compound & space group & system & method & calculated smallest direct gap [eV] & experiment \\
\hline
low quartz (silicon(IV) oxide) & - & (0001) surface plane, 5.5 Å thin film & HSE06@PBE & 5.519 & bulk SiO2 (P42/mnm): optical gap = 8.75 eV (single crystal, 290 K, optical absorption threshold) \\
ordered Hf$_{0.5}$Ti$_{0.5}$O$_2$(0 1 0) slab & P2$_1$/m & 3.6 Å thin film & DFT-HSE06 & 5.593 & - \\
InGa2Al3As6 & Cm & (010) surface, 6.1 Å film & HSE06@PBE & 1.055 & - \\
Pb$_6$S$_5$Se & C2/m & - & RPBE & 0.377 & - \\